Calculated properties

| Compound | Space group | Case | Method | Remark | Calculated minimum vertical band gap [eV] | experiment |
|---|---|---|---|---|---|---|
| 2H-WSe2 | P63/mmc | at 3 GPa | HSE06+D3(BJ) | - | 2.015 | WSe2 (P63/mmc): smallest direct gap 1.69 eV (as the energy of the A exciton, extrapolated to 0 K, by reflectance contrast spectroscopy, on a flake 20 nm thick) |
| Ga4Te3Se3 | P1 | - | PBEsol+D3(BJ) | - | 0.913 | - |
| TiSi5C6 | P3m1 | - | vdW-DF-cx | - | 1.460 | - |
| La4N2S3 | C2/c | uniaxial [010] strain of +3%, laterally clamped | DD-PBE0 | - | 2.832 | - |
| CaClI | C2/m | -1.5% uniaxial strain along [001] | rVV10 | - | 3.901 | - |
| H6O2ICl | R3m | - | DFT (LDA) | doubtful: it relaxed to a cell whose proportions differ from the given one's by over 8% | 4.502 | - |
| ZnSnF6 | R-3 | - | hybrid DFT (HSE06) | - | 6.361 | - |
| CdHgSeTe | R3m | - | HSE12 | - | 0.436 | - |
| MgGaTlSe2Te2 | C2 | sheared by +4.5% between the [001] and [010] axes | r2SCAN+SOC | - | 0.777 | - |
| RhAsSe | P2_13 | at 20 gigapascals | DFT (LDA) | - | 1.542 | - |
| Ga2Al5As5Sb2 | R3m | - | DFT (r2SCAN) | - | 0.891 | - |
| orthorhombic Cd2SnO4 | - | uniaxial [001] strain of +2.25%, laterally clamped | DFT (r2SCAN) | - | 1.098 | - |
| CsAu3Te2 | P-3m1 | - | r2SCAN50 | - | 5.336 | - |
| GaAl3P2Sb2 | R3m | - | hybrid DFT (HSE06) | - | 0.547 | - |
| Mg2Cd2STe3 | Cm | at 1 gigapascals | WC | - | 1.368 | - |
| Ga2Al2P3Sb | C2 | at 1.5 gigapascals | DFT (LDA) | - | 0.999 | - |
| MgZnS2 | Pna2_1 | ε_biax = +1% in the (001) plane | hybrid DFT (HSE06) | - | 3.916 | - |
| SrTe | Pm-3m | at the lattice parameters of BaTe | evGW@r2SCAN | - | 2.011 | unstrained SrTe (Fm-3m): smallest direct gap 3.6 eV (optical spectroscopy) |
| ZrNiGe half-Heusler | - | ε_biax = -1.5% in the (001) plane | evGW0@r2SCAN | - | 1.833 | - |
| Pb4ZnS2Te3 | R3m | - | PBE0 | - | 2.462 | - |
| K3TaSeTe3 | R3m | uniaxial [1-100] strain of +2.4% | DFT (r2SCAN) | - | 1.609 | - |
| Sn2Pb3S3Se2 | R-3m | - | HISS | - | 0.447 | - |
| wurtzite AlAs | - | uniaxial [0001] strain of -1.2% | RS-DDH | - | 2.342 | unstrained AlAs (F-43m): smallest direct gap 3.0 eV (298 K) |
| BeZn2Te3 | P3m1 | - | r2SCAN0 | - | 3.779 | - |